{"compound": "Hf2AuAl3", "space_group": "R-3m", "method": "vdW-DF-cx", "volume per atom [Å³/atom]": 17.3}
{"compound": "PbSnCdS3", "space_group": "I4mm", "method": "PBE", "DOS near EF (about ±0.2 eV) [states/eV per atom]": 0.042}
{"compound": "orthorhombic TaNi3", "space_group": "Pmmn", "system": "+1.5% uniaxial strain along [001]", "method": "SevenNet-0 (machine-learned potential)", "E_strain [meV atom⁻¹]": 1.366, "uniaxial stress (+ tensile, − compressive) [GPa]": 2.381}
{"compound": "tetragonal HfZr2GeO8", "space_group": "I-4", "system": "-1% biaxial strain in the (001) plane", "method": "GLLB-SC", "calculated band-gap energy [eV]": 7.32}
{"compound": "tetragonal WVO4", "space_group": "I-4m2", "method": "LDA+U", "DOS near EF (about ±0.2 eV) [states/eV per atom]": 0.308}
{"compound": "fluorite-type SiO2", "space_group": "Fm-3m", "method": "r2SCAN", "remark": "doubtful: it includes the strain energy of another functional's geometry", "energy per atom referenced to the P212121 structure [meV atom⁻¹]": 1297}
{"compound": "Ga4TeSeS2", "space_group": "Fmm2", "system": "-0.5% uniaxial strain along [001]", "method": "r2SCAN", "lattice parameter along the a axis [Å]": 6.253, "length of lattice vector b [Å]": 10.95, "cell length c [Å]": 11.47, "theoretical density [g/cm³]": 4.648, "mean nearest-neighbour (NN) spacing [Å]": 2.532, "shortest bond length from S to its first coordination sphere [Å]": 2.305}
{"compound": "tetragonal Ca2ZnN2", "space_group": "I4/mmm", "system": "+2.4% biaxial strain in the (001) plane", "method": "PBEsol", "remark": "without LO-TO splitting", "highest-frequency Γ mode without LO–TO splitting [cm⁻¹]": 690}
{"compound": "wurtzite zinc(II) selenide", "system": "+1.6% uniaxial strain along [0001], other dimensions held", "method": "HSE06@PBE", "calculated band-gap energy [eV]": 2.03, "experiment": "unstrained ZnSe (wurtzite, P63mc): band gap = 2.8 eV (0 K, direct)"}
{"compound": "tetragonal KMgAs", "space_group": "P4/nmm", "method": "r2SCAN", "volume per atom [Å³/atom]": 26.7}
{"compound": "rhombohedral Si2C3", "space_group": "R3m", "system": "at 6 GPa", "method": "PBE", "DOS near EF (about ±0.2 eV) [states/eV per atom]": 0.064}
{"compound": "tetragonal FeCoNi6", "space_group": "P4/mmm", "method": "PET-OMat-S (machine-learned potential)", "compression modulus [GPa]": 174}
{"compound": "tetragonal Ba2ZrTiO6", "space_group": "P4/mmm", "method": "PET-OMat-S+D3(BJ) (machine-learned potential)", "volume per atom [Å³/atom]": 13.9}
{"compound": "tetragonal ordered Hf0.5Zr0.5O2", "space_group": "I4_1/a", "method": "PBEsol", "volume per atom [Å³/atom]": 11.0}
{"compound": "Al2InGaO6", "space_group": "R3", "system": "+2% biaxial strain in the (0001) plane", "method": "HSE06@PBE", "calculated minimum direct band gap [eV]": 4.241}
{"compound": "rhombohedral niobium ditelluride", "space_group": "R3m", "method": "LDA", "DOS near EF (about ±0.2 eV) [states/eV per atom]": 0.889, "mean magnitude of the group velocity on the Fermi surface [10⁵ m/s]": 2.543}
{"compound": "SbBP2", "space_group": "P3m1", "method": "r2SCAN", "volume per atom [Å³/atom]": 18.2}
{"compound": "rhombohedral Pb2Si3C3Sn2", "space_group": "R3m", "method": "PBE", "DOS near EF (about ±0.2 eV) [states/eV per atom]": 0.351}
{"compound": "tetragonal zirconium germanate", "space_group": "I-4m2", "system": "+3% biaxial strain in the (110) plane", "method": "LDA", "E_strain [meV atom⁻¹]": 14.77, "half-trace of the in-plane stress tensor (compression negative) [GPa]": 6.573}
{"compound": "HfTiSi2", "space_group": "P21/m", "system": "+3% biaxial strain in the (100) plane, other dimensions held", "method": "MACE-MPA-0 (machine-learned potential)", "E_strain [meV atom⁻¹]": 32.06, "half-trace of the in-plane stress tensor (compression negative) [GPa]": 9.818}
{"compound": "MgCdTe2", "space_group": "P3m1", "system": "-0.75% biaxial strain in the (0001) plane", "method": "PBEsol", "total (electronic + ionic) dielectric constant": 9.4}
{"compound": "Ni4B3", "space_group": "C2/c", "system": "+1% biaxial strain in the (001) plane", "method": "LDA", "DOS near EF (about ±0.4 eV) [states/eV per atom]": 0.422, "E_strain [meV atom⁻¹]": 2.438, "half-trace of the in-plane stress tensor (compression negative) [GPa]": 4.765}
{"compound": "tetragonal TiMn4Al8", "space_group": "I4/mmm", "system": "+6.75% shear strain between [110] and [001]", "method": "PBE", "DOS near EF (about ±0.4 eV) [states/eV per atom]": 0.737, "E_strain [meV atom⁻¹]": 15.12, "shearing stress [GPa]": 5.166}
{"compound": "trigonal TaWS2Se2", "space_group": "P3m1", "system": "+1.2% biaxial strain in the (0001) plane", "method": "r2SCAN+D3(BJ)", "lattice parameter along the a axis [Å]": 3.350, "cell length c [Å]": 12.57, "theoretical density [g/cm³]": 7.975, "mean nearest-neighbour (NN) spacing [Å]": 2.488, "shortest bond length from W to its first coordination sphere [Å]": 2.437, "maximum first-shell bond length around tungsten [Å]": 2.549}
{"compound": "rhombohedral ordered Hf0.5Zr0.5Se2", "space_group": "R-3m", "method": "r2SCAN", "volume per atom [Å³/atom]": 22.3}
{"compound": "rhombohedral Hf2Zr2C3As", "space_group": "R-3m", "method": "PBEsol", "DOS near EF (about ±0.2 eV) [states/eV per atom]": 0.201}
{"compound": "orthorhombic CuMnAs", "space_group": "Pmm2", "system": "+0.5% biaxial strain in the (001) plane", "method": "SevenNet-l3i5 (machine-learned potential)", "volume per atom [Å³/atom]": 14.4}
{"compound": "TiS2", "space_group": "P-3m1", "system": "+3% biaxial strain in the (0001) plane, other dimensions held", "method": "PBE+D3(BJ)", "remark": "doubtful", "DOS near EF (about ±0.2 eV) [states/eV per atom]": 0.136}
{"compound": "α-PbF2", "space_group": "Pnma", "method": "WC", "volume per atom [Å³/atom]": 15.8, "experiment": "volume = 15.91 Å³/atom (diffraction)"}
{"compound": "trigonal ordered ZnS0.75Se0.25", "space_group": "P3m1", "method": "r2SCAN", "formation energy [eV/atom]": -0.94}
{"compound": "orthorhombic Mg2CdO3", "space_group": "Immm", "method": "RPBE+D3", "remark": "doubtful: it includes the strain energy of another functional's geometry", "formation energy [eV/atom]": -2.03}
{"compound": "PbCdSe2", "space_group": "R-3m", "system": "+3% biaxial strain in the (0001) plane", "method": "PBEsol", "remark": "doubtful: the gap is so narrow that the bands may be inverted", "mh* (harmonic average over directions) [m_e]": 0.230}